{"compound": "ZrPt5As", "space_group": "P4/mmm", "system": "substitutional silicon on the arsenic site (Si_As), 1 out of 4", "method": "r2SCAN", "lattice parameter a [Å]": 4.028, "lattice constant c [Å]": 7.094, "mean distance between the dopant and its 8 nearest neighbours [Å]": 2.497, "change in cell volume per atom [%]": -1.198}
{"compound": "Ag3SbSe3", "space_group": "R-3", "system": "substitutional arsenic on the antimony site (As_Sb), 1 out of 4", "method": "HSE06", "lattice parameter a [Å]": 7.511, "lattice constant c [Å]": 21.11, "mean distance between the dopant and its 6 nearest neighbours [Å]": 2.838, "change in cell volume per atom [%]": -0.012}
{"compound": "Mn3N", "space_group": "P-6m2", "method": "r2SCAN", "lattice parameter a [Å]": 2.568, "lattice constant c [Å]": 6.337, "density [g/cc]": 8.207, "nearest-neighbor distance averaged over all atoms [Å]": 2.059, "minimum interatomic distance [Å]": 1.937}
{"compound": "Ni4CuAl3", "space_group": "P4/mmm", "method": "r2SCAN", "lattice parameter a [Å]": 2.862, "lattice constant c [Å]": 11.23}
{"compound": "Tl3TaS3Se", "space_group": "R3m", "system": "substitutional mercury on the thallium site (Hg_Tl), 1 out of 12", "method": "HSE06", "lattice parameter a [Å]": 10.97, "lattice constant c [Å]": 7.014, "change in cell volume per atom [%]": -0.695}
{"compound": "LaV2Si2C", "space_group": "P4/mmm", "method": "PBEsol", "lattice parameter a [Å]": 4.037, "lattice constant c [Å]": 5.538}
{"compound": "MgZrRhAl", "space_group": "F-43m", "system": "substitutional mercury on the aluminum site (Hg_Al), 1 out of 8", "method": "r2SCAN", "lattice parameter a [Å]": 6.451, "mean distance between the dopant and its 8 nearest neighbours [Å]": 2.848, "change in cell volume per atom [%]": 0.997}
{"compound": "zinc-blende ZnS", "space_group": "F-43m", "system": "B substituting for Zn, 1 in 27", "method": "r2SCAN", "lattice parameter a [Å]": 5.369, "mean distance between the dopant and its 4 nearest neighbours [Å]": 2.008, "change in cell volume per atom [%]": -1.147}
{"compound": "InAl4AsSb4", "space_group": "R3m", "system": "substitutional magnesium on the indium site (Mg_In), 1 out of 4", "method": "r2SCAN", "lattice parameter a [Å]": 4.325, "lattice constant c [Å]": 53.75, "mean distance between the dopant and its 4 nearest neighbours [Å]": 2.743, "change in cell volume per atom [%]": -0.542}
{"compound": "CuAl2-type FeGe2", "system": "substitutional platinum on the iron site (Pt_Fe), 1 out of 8", "method": "r2SCAN", "lattice parameter a [Å]": 5.918, "lattice constant c [Å]": 5.008, "mean distance between the dopant and its 10 nearest neighbours [Å]": 2.636, "change in cell volume per atom [%]": 1.744}
{"compound": "SrCaMgP2", "system": "(110) slab, ≈8-Å-thick layer, indices in the ordered crystal's lattice basis", "method": "PBEsol", "lattice parameter a [Å]": 6.926, "b-axis length [Å]": 8.503, "nearest-neighbor distance averaged over all atoms [Å]": 2.638, "thickness d from the bottommost to the topmost atom [Å]": 7.505}
{"compound": "Co2PtAl3", "space_group": "P2/m", "method": "r2SCAN", "lattice parameter a [Å]": 3.984, "b-axis length [Å]": 3.139, "lattice constant c [Å]": 6.262, "density [g/cc]": 8.809, "nearest-neighbor distance averaged over all atoms [Å]": 2.479, "mean bond length at the Pt site for 14-fold coordination [Å]": 2.718}
{"compound": "Cs2MgI4", "space_group": "I4/mmm", "method": "r2SCAN", "lattice parameter a [Å]": 5.879, "lattice constant c [Å]": 18.94}
{"compound": "MAX-phase Ta2GaC", "system": "substitutional molybdenum on the tantalum site (Mo_Ta), 1 out of 16", "method": "r2SCAN", "lattice parameter a [Å]": 3.110, "lattice constant c [Å]": 13.49, "mean distance between the dopant and its 3 nearest neighbours [Å]": 2.163, "change in cell volume per atom [%]": -0.314}
{"compound": "Mg2Rh5AlB2", "space_group": "P4/mbm", "system": "substitutional nitrogen on the boron site (N_B), 1 out of 8", "method": "r2SCAN", "lattice parameter a [Å]": 9.328, "lattice constant c [Å]": 2.903, "mean distance between the dopant and its 6 nearest neighbours [Å]": 2.137, "change in cell volume per atom [%]": -0.040}
{"compound": "Co3Cu5", "space_group": "R-3m", "method": "r2SCAN", "lattice parameter a [Å]": 2.486, "lattice constant c [Å]": 50.56, "density [g/cc]": 9.104, "nearest-neighbor distance averaged over all atoms [Å]": 2.486, "minimum interatomic distance [Å]": 2.486}
{"compound": "Fe7Ga3", "space_group": "P-1", "system": "substitutional cadmium on the gallium site (Cd_Ga) (next to 12 Fe), 1 out of 9", "method": "PBEsol", "lattice parameter a [Å]": 3.676, "b-axis length [Å]": 5.117, "lattice constant c [Å]": 6.797, "mean distance between the dopant and its 12 nearest neighbours [Å]": 2.612, "change in cell volume per atom [%]": 1.567}
{"compound": "LaCu2BiO2Se2", "space_group": "P4mm", "system": "substitutional sulfur on the selenium site (S_Se) (site 2 of 2), 1 out of 8", "method": "r2SCAN", "lattice parameter a [Å]": 3.985, "lattice constant c [Å]": 8.855, "mean distance between the dopant and its 4 nearest neighbours [Å]": 2.403, "change in cell volume per atom [%]": -0.914}
{"compound": "stannite Cu2ZnSnSe4", "system": "substitutional gallium on the copper site (Ga_Cu), 1 out of 10", "method": "r2SCAN", "lattice parameter a [Å]": 5.749, "lattice constant c [Å]": 11.42, "mean distance between the dopant and its 4 nearest neighbours [Å]": 2.447, "change in cell volume per atom [%]": 2.016}
{"compound": "CsCuBr3", "space_group": "C2221", "method": "HSE06", "lattice parameter a [Å]": 7.866, "b-axis length [Å]": 12.99, "lattice constant c [Å]": 13.06, "measured": "a = 7.666, b = 12.776, c = 12.653 Å (diffraction, on the paper's own axes)"}
{"compound": "SrAuIn2Ge", "space_group": "I4mm", "system": "substitutional yttrium on the strontium site (Y_Sr), 1 out of 5", "method": "PBEsol", "lattice parameter a [Å]": 4.488, "lattice constant c [Å]": 11.77, "mean distance between the dopant and its 16 nearest neighbours [Å]": 3.530, "change in cell volume per atom [%]": -1.570}
{"compound": "TaPtAl", "space_group": "F-43m", "method": "HSE06", "lattice parameter a [Å]": 6.023, "density [g/cc]": 12.25, "nearest-neighbor distance averaged over all atoms [Å]": 2.608, "mean bond length at the Al site for 4-fold coordination [Å]": 2.608}
{"compound": "AgAl", "space_group": "P63/m", "method": "r2SCAN", "lattice parameter a [Å]": 7.249, "lattice constant c [Å]": 4.717, "density [g/cc]": 6.258}
{"compound": "normal spinel NiAl2O4", "system": "substitutional germanium on the aluminum site (Ge_Al), 1 out of 16", "method": "r2SCAN", "lattice parameter a [Å]": 8.100, "mean distance between the dopant and its 6 nearest neighbours [Å]": 1.915}
{"compound": "K2BaBiH", "space_group": "P2/m", "system": "substitutional lanthanum on the barium site (La_Ba), 1 out of 6", "method": "r2SCAN", "lattice parameter a [Å]": 5.237, "b-axis length [Å]": 5.246, "lattice constant c [Å]": 5.784, "mean distance between the dopant and its 2 nearest neighbours [Å]": 2.535, "change in cell volume per atom [%]": -2.018}
{"compound": "EuAgP", "space_group": "P63/mmc", "method": "PBEsol", "lattice parameter a [Å]": 4.311, "lattice constant c [Å]": 7.801, "measured": "a = 4.395, c = 8.057 Å (diffraction)"}
{"compound": "Sr8In2P", "space_group": "P-1", "method": "r2SCAN", "lattice parameter a [Å]": 4.431, "b-axis length [Å]": 9.197, "lattice constant c [Å]": 12.50}
{"compound": "β-K2SO4-type Ba2SiO4", "method": "HSE06", "lattice parameter a [Å]": 7.496, "b-axis length [Å]": 5.811, "lattice constant c [Å]": 10.29, "measured": "a = 7.507, b = 5.811, c = 10.22 Å (powder XRD, on the paper's own axes)"}
{"compound": "NbVCo2Ge2", "space_group": "Pm", "method": "HSE06", "lattice parameter a [Å]": 7.841, "b-axis length [Å]": 3.923, "lattice constant c [Å]": 11.76}
{"compound": "Co8Ge5Si3", "space_group": "R3", "system": "substitutional palladium on the cobalt site (Pd_Co) (site 4 of 4), 1 out of 16", "method": "r2SCAN", "lattice parameter a [Å]": 6.390, "lattice constant c [Å]": 15.81, "mean distance between the dopant and its 13 nearest neighbours [Å]": 2.643, "change in cell volume per atom [%]": 1.842}
{"compound": "ZnHfN2", "space_group": "P3m1", "system": "substitutional phosphorus on the nitrogen site (P_N) (6-fold site), 1 out of 18", "method": "r2SCAN", "lattice parameter a [Å]": 3.278, "lattice constant c [Å]": 5.318, "mean distance between the dopant and its 6 nearest neighbours [Å]": 2.453, "change in cell volume per atom [%]": 2.697}
{"compound": "Hg3SSeTe", "space_group": "Imm2", "method": "r2SCAN", "lattice parameter a [Å]": 4.429, "b-axis length [Å]": 4.430, "lattice constant c [Å]": 18.48}